DFT results

- CaBi2O4 (space group P42/mbc): G0W0 with spin-orbit coupling theoretical VBM–CBM gap 4.2 eV
- ordered In16SbTe7.5S15.5 (space group P1): HSEsol theoretical VBM–CBM gap 1.8 eV
- Na16B8O21 (space group P1): hybrid DFT (HSE06) theoretical VBM–CBM gap 5.3 eV
- NaU2Hf4P7 (space group C2/m): DFT (r2SCAN) theoretical VBM–CBM gap 0.0 eV
- CdSnAs2 (space group P-4m2): hybrid DFT (HSE06) theoretical VBM–CBM gap 0.0 eV [experiment: CdSnAs2 (I-42d): band gap = 0.26 eV]
- Fr2Mo2O7 (space group P-1): hybrid DFT (HSE06) theoretical VBM–CBM gap 5.6 eV
- Mg3Te2I2 (space group R-3m): DFT (r2SCAN) theoretical VBM–CBM gap 1.7 eV
- Sr3Ca3CuNi4O15 (space group P1): hybrid DFT (HSE06) theoretical VBM–CBM gap 2.2 eV
- RbZn2VMoO8 (space group P21/c): r²SCAN+U theoretical VBM–CBM gap 3.3 eV
- GaTaO4 (space group P21212): DFT (r2SCAN) theoretical VBM–CBM gap 3.3 eV [experiment: GaTaO4 (P2/c): band gap = 4.61 eV (powder, diffuse reflectance)]
- La2CoGaO6 (space group R-3): r²SCAN+U theoretical VBM–CBM gap 2.4 eV
- ordered CuGa0.5Al0.5Te2 (space group I-4): DD-r²SCANH with spin-orbit coupling theoretical VBM–CBM gap 1.3 eV [experiment: CuGa0.5Al0.5Te2 (alloy, I-42d): band gap = 1.45 eV (nanostructure)]
- SrAgAsO4 (space group Cmcm): an optimally tuned hybrid with spin-orbit coupling theoretical VBM–CBM gap 5.0 eV
- Sn2TeBr2 (space group R-3m): hybrid DFT (HSE06) theoretical VBM–CBM gap 1.6 eV
- Gd2Si2O7 (space group Pnma): hybrid DFT (HSE06) theoretical VBM–CBM gap 6.9 eV
- NaSc2Mg2B6 (space group P-6m2): r²SCAN+rVV10 theoretical VBM–CBM gap 0.0 eV
- α-CuAlCl4: hybrid DFT (HSE06) theoretical VBM–CBM gap 4.6 eV [experiment: optical gap = 4.3 eV (powder, diffuse reflectance edge)]
- Y4Pd3 (space group I-43d): DFT (r2SCAN) theoretical VBM–CBM gap 0.0 eV
- HfZr5N4 (space group C2/m): DFT (r2SCAN) theoretical VBM–CBM gap 0.0 eV
- Ti3W2Si3 (space group P63/mcm): DFT (r2SCAN) theoretical VBM–CBM gap 0.0 eV
- LiGdAg15Al7B8O32 (space group P1): hybrid DFT (HSE06) theoretical VBM–CBM gap 2.3 eV
- SmScS3 (space group Pnma): hybrid DFT (HSE06) (remark: 4f levels left out) theoretical VBM–CBM gap 2.8 eV
- Zn2Ta2NF11 (space group Cmmm): hybrid DFT (HSE06) theoretical VBM–CBM gap 4.9 eV
- ErNiAl (space group P-62m): DFT (r2SCAN) (remark: 4f levels left out) theoretical VBM–CBM gap 0.0 eV